formula & symmetry & case & method & remark & result & experiment \\
\hline
BeO (beryllium oxide) & F$\bar{4}$3m, #216 & (111)-plane biaxial strain: +1.6%, cell clamped out of plane & PBE0@PBE & - & calculated energy gap 9.24 eV & unstrained BeO (wurtzite, P63mc): band gap 10.6 eV \\
ordered AlP$_{0.5}$As$_{0.5}$ & F$\bar{4}$3m, #216 & at the lattice parameters of Ga$_2$PAs & PBE0@PBE & - & calculated smallest direct gap 2.714 eV & - \\
orthorhombic Hg1 Li1 O4 P1 & Pnma & - & r²SCAN & - & calculated energy gap 2.09 eV & - \\
Mg$_3$Zr$_2$O$_7$ (magnesium zirconium oxide) & I4/mmm, #139 & - & GGA-PBE & doubtful: it includes the strain energy of another functional's geometry & formation enthalpy -2.48 eV per atom & - \\
CaCdZn$_2$O$_4$ (calcium cadmium zinc oxide) & Amm2, #38 & (010)-plane biaxial strain: +3%, cell clamped out of plane & GGA-PBEsol & - & m$_h$* (harmonic average over directions) 0.555 mₑ; strain-induced change in total energy 18.90 meV atom⁻¹; half-trace of the in-plane stress tensor (compression negative) 7.081 GPa & - \\
L12 MgAg$_3$ & - & - & CHGNet 0.3.0 (machine-learned potential) & - & bulk modulus B 57 GPa & - \\
Fe-Co compound FeCo$_3$ & Pm$\bar{3}$m, #221 & - & AM05 & - & D(E) averaged from about 0.2 eV below to about 0.2 eV above E$_F$ 1.026 states/eV per atom; spin polarization P close to the Fermi level -64.38 %; largest atomic spin magnetic moment 2.545 μB & - \\
D0a NbNi$_3$ & - & -1% (001) biaxial strain & PET-MAD-S 1.6 (machine-learned potential) & - & strain-induced change in total energy 2.636 meV atom⁻¹; half-trace of the in-plane stress tensor (compression negative) -3.587 GPa & - \\
Cd-Pr compound Cd$_3$Pr & R$\bar{3}$m, #166 & +1% (0001) biaxial strain & GGA-PBE & doubtful & D(E) averaged from about 0.4 eV below to about 0.4 eV above E$_F$ 1.367 states/eV per atom & - \\
SnSiO4 & C2/c & - & GGA-PBEsol & doubtful & formation enthalpy -2.06 eV per atom & - \\
HfSiO$_4$ & P2$_1$/c, #14 & - & r²SCAN & - & formation enthalpy -3.27 eV per atom & HfSiO4 (I41/amd): formation enthalpy -2050 kJ/mol (powder, 298 K, drop solution calorimetry) \\
Cs$_2$SeBr$_6$ & Fm$\bar{3}$m, #225 & -1% (001) biaxial strain & GGA-PBEsol & - & strain-induced change in total energy 0.423 meV atom⁻¹; half-trace of the in-plane stress tensor (compression negative) -0.207 GPa & - \\
Ga3AlP4 & P3m1 & -1% uniaxial strain along [0001] & LDA & - & m$_h$* (harmonic average over directions) 0.293 mₑ; strain-induced change in total energy 1.108 meV atom⁻¹; uniaxial stress σ (positive in tension) -1.765 GPa & - \\
Ta-W-Ru-Co compound TaWRu$_3$Co$_3$ & P4mm, #99 & - & PBEsol+SOC & - & D(E) averaged from about 0.2 eV below to about 0.2 eV above E$_F$ 0.896 states/eV per atom & - \\
LaFeTe$_3$ (lanthanum iron telluride) & Pm$\bar{3}$m, #221 & - & GGA-PBE & - & V/N 28.3 A^3/atom & - \\
MgZn$_3$Sb$_2$S & P4/mmm, #123 & - & GGA-PBE & without LO-TO splitting & highest phonon wavenumber at q = 0 (without LO–TO splitting) 272 cm^-1 & - \\